Calculated properties

BaSr$_{2}$Lu$_{2}$O$_{6}$ (No. 139) / HSE06 / theoretical E$_{gap}$ 3.90 eV
AlGaTe$_{2}$ (No. 8), +3% biaxial strain in the (001) plane, other dimensions held / GLLB-SC / theoretical E$_{gap}$ 1.36 eV
YAlN$_{2}$ (No. 12), on the lattice of YScN2 / PBEsol / theoretical E$_{gap}$ 1.06 eV
YbCuGe (No. 194) / LDA (VWN) / theoretical E$_{gap}$ 0.00 eV [observed: YbCuGe (hexagonal): band gap 0 eV (a metal, no gap)]
LiLa$_{2}$FeO$_{6}$ (No. 148), +1.5% uniaxial strain along [0001], other dimensions held / HSE06 (remark: not the ground state) / theoretical E$_{gap}$ 2.73 eV
Ir2Pd2CoNi3Si4 (Fmm2), +0.75% shear strain between [010] and [100] / r2SCAN / theoretical E$_{gap}$ 0.00 eV
MgGeO$_{3}$ ilmenite, -1% uniaxial strain along [1-100] / PBEsol / theoretical E$_{gap}$ 3.95 eV [observed: unstrained MgGeO3 (Pbca): optical gap 5.68 eV (polycrystal, 295 K, diffuse reflectance)]
URhAl (No. 189), +2.25% uniaxial strain along [0001] / TM / theoretical E$_{gap}$ 0.00 eV [observed: unstrained URhAl (P-62m): band gap 0 eV (a metal, no gap)]